formula  space group  functional  result  experimental value
Sc₂CeRb₃Se₆  C2/m, no. 12  r2SCAN+rVV10  formation energy -1.9 eV/atom  -
C26H30N4S4  P-1  DFT-HSE06  calculated band gap 2.6 eV  -
NbPrRa₂O₆  C2/m, no. 12  r2SCAN shifted to the HSE06 gap  refractive index at long wavelengths 2.07; electronic permittivity 4.29; refractive index at 589 nm 2.12; birefringence at long wavelengths 0.007; birefringence at 589 nm 0.007; Abbe number 30  -
MoMnPt2  P4/mmm  DFT-r2SCAN  sizes of spin moments (with spin-orbit coupling, Mo) 0.90 μB; sizes of spin moments (with spin-orbit coupling, Mn) 4.00 μB  -
ZrHfBa₂N₄  P4mm, no. 99  DFT-r2SCAN  electron mass (in the ab plane) 0.22 m_e  -
AsSeCl  P3m1, no. 156  DFT-HSE06  calculated band gap 1.7 eV  -
Ti₂Sb  Pnma, no. 62  DFT-r2SCAN  permittivity at 633 nm (ε1) 1.7; permittivity at 633 nm (ε2) 19  -
NaCsBr₂  P4/nmm, no. 129  r2SCAN+rVV10  energy above hull 55 meV/atom; cohesive energy 3.09 eV/atom; density 3.54 g/cm³  -
ZnCdSe₂  P3m1, no. 156  DFT-HSE06  calculated least direct gap 1.76 eV; calculated band gap with spin-orbit coupling 1.62 eV; calculated least direct gap with spin-orbit coupling 1.62 eV  ZnCdSe2 (alloy, F-43m): band gap 2.1 eV (experimental value quoted from Adachi's 2009 compilation)
Al₂Au₄AgMn  R3̄m, no. 166  DFT-r2SCAN  log moment slope with log volume 0.40; hydrostatic bulk modulus 131 GPa  -
LaNiN3  C2/m  DFT-r2SCAN  gap slope with pressure -16.2 meV/GPa; calculated gap slope with log volume 1.09 eV; calculated least direct gap slope with log volume -0.27 eV; hydrostatic bulk modulus 67.0 GPa  -
ThBaTl₂I₈  P2/m, no. 10  r2SCAN+rVV10  field gradient Vzz (Th) -12.0 ×10²¹ V/m²; field gradient's asymmetry (Th) 0.08; quadrupole coupling size (Th) 900 MHz; highest NQR line (Th) 270 MHz  -